## MgZn2S2Se (space group I-4m2)
GLLB-SC results
electron effective mass m*: 0.21 m_e

## Be2AuGaSe4 (space group I-42m)
PBEsol+D3(BJ) results
C13: 66.27 GPa
C33: 112.8 GPa
C44: 37.89 GPa
isotropic Poisson ratio (VRH): 0.329
longitudinal wave velocity of the polycrystalline aggregate: 4.368 km s⁻¹
polycrystalline transverse sound velocity: 2.206 km s⁻¹

## Cd2 Ga1 In3 O8 (space group #166)
r2SCAN+D4 results
enthalpy of formation: -1.8 eV/atom

## SrMgF4 (space group I41/a)
GGA-PBEsol results
enthalpy of formation: -3.7 eV/atom

## Bi1 Cd1 P1 Si1 (space group #24), [010] axis strained uniaxially by -1.2%
r²SCAN results
remark: without LO-TO splitting
highest phonon wavenumber at q = 0 (without LO–TO splitting): 413 1/cm

## PtS (space group P42/m), +1.5% biaxial strain in the (001) plane
GFN1-xTB (tight binding) results
remark: without LO-TO splitting
highest phonon wavenumber at q = 0 (without LO–TO splitting): 366 1/cm

## Ir10CoNi (space group I4/mmm)
GGA-PBEsol results
N(E) within ~0.4 eV of EF: 1.077 states/eV per atom
spin polarisation in the vicinity of the Fermi level: -9.46 %
largest local spin magnetic moment μ_spin: 1.350 μB

## ceria (CeO2), biaxial ε∥ = +1%, (111) plane
r²SCAN results
lattice constant a: 5.451 angstrom
crystal density: 7.060 g/cm³
mean distance to the closest neighbouring atom: 2.329 angstrom
shortest Ce–neighbor distance in the first coordination shell: 2.329 angstrom
distance from cerium to the furthest atom in its first coordination sphere: 2.371 angstrom
(111) out-of-plane strain: -1.136 %
experimental value: unstrained CeO2 (Fm-3m): density 7.22 g/cm³; unstrained CeO2 (cerianite, Fm-3m): a = 5.411 Å

## Hf1 Mn1 Ni1 Ti1 (space group #99)
AM05 results
enthalpy of formation: -0.3 eV/atom

## Cd4SSe2Te (space group P-4m2), at 6 GPa
HSE results
remark: without LO-TO splitting
highest phonon wavenumber at q = 0 (without LO–TO splitting): 293 1/cm

## Be3Mn3Se4Te2 (space group P3m1)
MACE-MPA-0 (machine-learned potential) results
remark: not the ground state
lowest optical phonon frequency at Γ (imaginary shown as negative): 16.61 1/cm

## Ag1 Cl4 Cu3 (space group #121), +1.6% biaxial strain parallel to (001), zero out-of-plane strain
HSE results
computed direct band gap: 2.159 eV
elastic strain energy: 2.918 meV per atom
half-trace of the in-plane stress tensor (compression negative): 1.287 GPa

## MgCdZn2TeSe3 (space group Cm), +2.25% shear strain between [010] and [001]
GGA-PBEsol results
remark: doubtful
average ε∞: 7.128
static refractive index n(0) averaged over directions: 2.670

## Mg1 S2 Se2 Zn3 (space group #160)
GGA-PBEsol results
lowest optical phonon frequency at Γ (imaginary shown as negative): -74.84 1/cm

## beta-Ga2O3 (space group #12), at a pressure of 15 GPa
r²SCAN results
remark: without LO-TO splitting
highest phonon wavenumber at q = 0 (without LO–TO splitting): 821 1/cm
experimental value: Ga2O3 (β, C2/m) at ambient pressure: highest zone-centre phonon 763 cm⁻¹ (298 K, Ag(10), highest Raman-active mode)

## B2 NiAl (space group #221), applied [001]–[110] shear of +6.75%
HSEsol results
N(E) within ~0.2 eV of EF: 0.293 states/eV per atom
Fermi-surface average of vF: 9.880 10⁵ m/s
elastic strain energy: 21.00 meV per atom
τ: 8.644 GPa

## Mo3Ag (space group P2/m)
EAM (force field) results
bulk modulus K: 186 GPa

## V5 Zn1 (space group #65)
r²SCAN results
cell volume per atom: 13 Å³/atom

## Ag1 C1 Cs1 Si1 (space group #40)
MACE-MPA-0 (machine-learned potential) results
cell volume per atom: 36 Å³/atom

## tetragonal SrCuO2
r²SCAN results
crystal density: 5.780 g/cm³
mean distance to the closest neighbouring atom: 2.116 angstrom
lattice constant a: 3.906 angstrom
unit-cell parameter c: 3.449 angstrom
mean distance d_avg of the 8 nearest atoms from the Sr site: 2.605 angstrom
experimental value: a = 3.926, c = 3.432 Å (powder); SrCuO2 (Cmcm): density 5.32 g/cm³ (single crystal, X-ray density)

## La1 Li1 Mg1 Pd2 (space group #119), [100] axis strained uniaxially by +1.6%
WC results
N(E) within ~0.2 eV of EF: 0.484 states/eV per atom

## WAl2 (space group Cmcm), at 6 GPa
r²SCAN results
lattice constant a: 3.678 angstrom
unit cell dimension b: 13.02 angstrom
unit-cell parameter c: 3.635 angstrom
crystal density: 9.070 g/cm³
mean distance to the closest neighbouring atom: 2.595 angstrom
shortest W–neighbor distance in the first coordination shell: 2.605 angstrom

## Ca1 Ge1 Zn1 (space group #186), at a pressure of 0.5 GPa
LDA results
N(E) within ~0.2 eV of EF: 0.093 states/eV per atom

## Ge1 Hf1 N4 Pb2 (space group #8)
r²SCAN results
remark: doubtful: two programs disagree under PBEsol
enthalpy of formation: -0.4 eV/atom